At the PET-OMAD-S+D3(BJ) (machine-learned potential) level, Cd₂AsCl (P3m1) ((0001)-plane biaxial strain: -2.4%) (remark: without LO-TO splitting) shows a highest optical phonon frequency at Γ of 252 1/cm. According to PBE, Be (P63/mmc) (-0.8% biaxial strain in the (0001) plane) (remark: doubtful; without LO-TO splitting) has a highest optical phonon frequency at Γ of 799 1/cm. According to PBE, Zr₃Ge₃N₈ (R3) (remark: doubtful) has a ΔEf of -0.59 eV/atom. According to GLLB-SC, InAlO3 (Cc) (+3% uniaxial strain along [010]) has a theoretical bandgap of 4.74 eV. At the CHGNet 0.3.0+D3(BJ) (machine-learned potential) level, Ta₂O₅ (I4/mmm) shows a ΔE relative to Cmmm of 148.2 meV per atom. According to LDA, MgCu2-type CaAl₂ ((001)-plane biaxial strain: +3%) has an electronic DOS in a window of about ±0.2 eV centered on the Fermi energy of 0.474 states/eV per atom, a ΔE vs. the undeformed cell of 15.51 meV per atom and an avg. in-plane stress (+ = tension) of 3.812 GPa. At the PBE+D3(BJ) level, PbZnNCl (P3m1) shows a direction-averaged hole mass mh (harmonic mean) of 1.132 m0. At the PBEsol level, CrCoI₄ (Cmmm) (under 2 GPa) shows an electronic DOS in a window of about ±0.2 eV centered on the Fermi energy of 0.741 states/eV per atom, a spin polarization ratio near the Fermi energy of 87.01 % and a maximum atom-resolved spin moment of 3.063 μB. According to GLLB-SC, a 2D sheet of SnBiSbSe₄ has a theoretical lowest direct bandgap of 1.307 eV. At the MACE-MPA-0 (machine-learned potential) level, Ni₂AsSb (P-6m2) (remark: without LO-TO splitting) shows a highest optical phonon frequency at Γ of 260 1/cm. At the revPBE level, stishovite (SiO2) (P42/mnm) shows an atomic volume of 8.3 A^3/atom. When it is measured, the volume is 7.76 Å³/atom (diffraction). According to PBE, a 2D sheet of HfTe₂ has an average nearest-neighbor distance ⟨dNN⟩ of 2.897 Å, a distance between the outermost atomic planes of 3.539 Å, a lattice parameter a of 3.974 Å and a ⟨dNN⟩ (Te site, 3-fold coordination) of 2.897 Å. According to LDA, Sn₅S₃Se₇ (P3m1) ((0001)-plane biaxial strain: +1.5%) has an atomic volume of 23.9 A^3/atom. According to MACE-MPA-0 (machine-learned potential), PdNi₃Si₄ (Amm2) has a ΔEf of -0.44 eV/atom. According to PBEsol, LuAl₃N₄ (P3m1) has an atomic volume of 11.8 A^3/atom. According to PBEsol, rhombohedral BiFeO₃ (R3c) ((0001)-plane biaxial strain: +0.75%) has an out-of-plane strain ε⊥ for the (0001) orientation of -0.628 %. According to PBE+U, TlCrO₃ (Pnma) has a ΔEf of -1.69 eV/atom. According to PBEsol, TaNbO5 (Pmc21) (-0.75% biaxial strain in the (001) plane) has an effective mass of electrons of 0.73 m0. At the PBEsol level, MoRuN₂ (Pnnm) shows an electronic DOS in a window of about ±0.2 eV centered on the Fermi energy of 0.773 states/eV per atom. At the PBE level, Li₂BiAsF₁₂ (P-1) (-0.5% strain applied along the [001] axis) shows a longest Li–X distance (X = first-shell neighbor) of 2.134 Å and a mean transverse strain ε_trans of 0.044 %. According to PBE, high-temperature clinoenstatite (MgSiO₃) (+1% strain applied along the [001] axis) has a longest Si–X distance (X = first-shell neighbor) of 1.694 Å and a mean transverse strain ε_trans of -0.238 %. According to PBEsol, TlGaPAs (P222₁) has a volumetric mass density of 6.365 g/cm³ and an average nearest-neighbor distance ⟨dNN⟩ of 2.467 Å. According to optB88-vdW, RbPb₂O₆I (Fm-3m) (remark: doubtful) has a direction-averaged hole mass mh (harmonic mean) of 3.001 m0. At the PBE+U level, VO (R-3m) (+0.5% strain applied along the [0001] axis) shows a maximum atom-resolved spin moment of 2.509 μB, a ΔE vs. the undeformed cell of -0.003 meV per atom and a σ (uniaxial, tension positive) of 0.848 GPa. At the AM05 level, cubic Laves phase ZrV₂ ((110)-plane biaxial strain: -1%) shows an electronic DOS in a window of about ±0.2 eV centered on the Fermi energy of 1.868 states/eV per atom. At the MACE-MPA-0+D3(BJ) (machine-learned potential) level, Ga₃ScO₆ (R-3) (R-3 site ordering, fraction of unlike pairs = 29%) shows an energy relative to the R3 ordering of 0.771 meV per atom. At the LDA level, 2H-SiC (P63mc) (-0.5% uniaxial strain along [0001]) shows an effective mass of electrons of 0.35 m0. Measurements on unstrained SiC (α, P63mc) find an electron mass of 0.6 m_e (averaged effective mass). At the PBE+D3 level, Ga₂AlAs₂Bi (I-4m2) (remark: doubtful) shows an isotropic shear modulus μ (Hill approximation) of 31.31 GPa, an E_VRH of 79.02 GPa, a second-order elastic constant C11 of 102.4 GPa, a second-order elastic constant C12 of 26.45 GPa, a second-order elastic constant C13 of 40.26 GPa and a second-order elastic constant C33 of 79.83 GPa. According to PBEsol, Mn3AlC (Pm-3m) has a lattice parameter a of 3.759 Å, a volumetric mass density of 6.370 g/cm³ and an average nearest-neighbor distance ⟨dNN⟩ of 2.035 Å. Measurements on it find a = 3.87 Å (cubic, fcc metal sublattice with interstitial C). According to PBEsol, CdMnZnSe₃ (Imm2) (remark: not the ground state) has a net spin moment of 0.83 μ_B/atom. At the PBE level, Mn3PdN (P-4m2) shows an atomic volume of 12.1 A^3/atom. In the lab, Mn3PdN (Pm-3m) shows a volume of 12.60 Å³/atom (diffraction). According to r²SCAN, ZrO₂ (P4₂/nmc) (uniaxial strain ∥ [110]: +3.6%, transverse dimensions constant) has an effective mass of electrons of 0.79 m0.